First-principles data

L12 TiNi<sub>3</sub>(111) surface, 8.2 Å film; MACE-MPA-0 (machine-learned potential); surface energy: 1.9 J/m2
FeAsS [P21/c], (010) surface, 5.6 Å film; HSE (remark: doubtful); computed smallest direct gap: 1.260 eV; vs measured: bulk FeAsS (P21/c): band gap = 0.78 eV
In2SbBi, sheet; r²SCAN; work function: 4.8 eV
ordered Hf<sub>0.75</sub>Ti<sub>0.25</sub>N [I4/mmm, #139], P atom occupying a N lattice site (next to 4 Hf and 2 Ti), 1 in 16; r²SCAN; density of states within about 0.4 eV of the Fermi level: 0.354 states/eV per atom
TiSSe [P3m1, #156], two-dimensional structure, 2 layers; LDA; cleavage energy: 0.3 J/m2
hexagonal gallium phosphide(11-20) surface, 11.5 Å film; optB88-vdW; ionization energy: 5.5 eV; vs measured: GaP (F-43m): ionisation energy = 6.01 eV
Ru2Cu3Al5 [P4/mmm]; LDA (remark: doubtful); density of states within about 0.4 eV of the Fermi level: 0.346 states/eV per atom
Si<sub>3</sub>GeSn<sub>2</sub> [Imm2, #44]; GGA-PBE (remark: without LO-TO splitting); top optical phonon: 411 cm-1
HfZr<sub>2</sub>Ti<sub>3</sub>N<sub>6</sub> [P1, #1], neutral Ti vacancy (site 1 of 3), 36-atom cell; r²SCAN; density of states within about 0.4 eV of the Fermi level: 0.330 states/eV per atom
wurtzite boron phosphide(10-10) surface, 8.3 Å film; HSE06@PBE; ionization energy: 5.6 eV
Ta<sub>3</sub>MoSe<sub>8</sub> [P1, #1], neutral Ta vacancy (site 3 of 3), 24-atom cell, from the pure elements; PBE+D3(BJ); defect formation energy: 4.0 eV
ordered Cs<sub>0.5</sub>Rb<sub>0.5</sub>H [R-3m, #166], neutral Rb-on-Cs antisite, 28-atom cell; HSE; computed widest gap near the Fermi level: 3.521 eV; computed gap between filled and empty levels: 3.521 eV
antifluorite sodium sulfide(111) surface [Fm-3m, #225], 7.5 Å film; GGA-PBE; electron affinity: 1.6 eV
ordered Ta<sub>0.5</sub>Nb<sub>0.5</sub>P [Imm2, #44]; GGA-PBEsol; lattice constant a: 3.307 Å; lattice constant b: 3.320 Å; lattice constant c: 11.30 Å
Hf3TiS8 [P2/m]; SevenNet-0+D3(BJ) (machine-learned potential); volume: 21 Å³/atom
CsKCd<sub>2</sub>Cl<sub>6</sub> [Fm-3m, #225]; revPBE+D3(BJ); mean electron mass: 0.24 m_e
LiCoAs(100) surface [P4/nmm, #129], 9.4 Å film; r2SCAN+rVV10; work function: 4.3 eV
Cd4HgSSe4 [R3m], (11-20) surface, 4.3 Å film; GGA-PBE (remark: doubtful: it includes the strain energy of another functional's geometry); surface energy: 0.2 J/m2
HfPtSe<sub>2</sub>Te<sub>2</sub> [P3m1, #156], Bi atom occupying a Te lattice site (next to 3 Pt), 1 in 8; r2SCAN+D3(BJ); density of states within about 0.4 eV of the Fermi level: 0.286 states/eV per atom
Li<sub>2</sub>AuGa(110) surface [F-43m, #216], 4.4 Å film; r2SCAN+SOC; computed band gap: 0.0 eV
molybdenum (Mo), (111) surface plane, 9.9 Å film; revPBE (remark: doubtful: it includes the strain energy of another functional's geometry); surface energy: 2.9 J/m2; vs measured: Mo (Im-3m): mean surface energy = 3 J/m²
CsKTe<sub>3</sub>(110) surface [Cmc2<sub>1</sub>, #36], 13.9 Å film; GGA-PBE; surface energy: 0.1 J/m2
SnGeNBr, two-dimensional structure; SCAN; ionization energy: 5.5 eV
CuAu-ordered In<sub>0.5</sub>Ga<sub>0.5</sub>P; PET-OMat-S (machine-learned potential); elastic Debye temperature: 339.2 K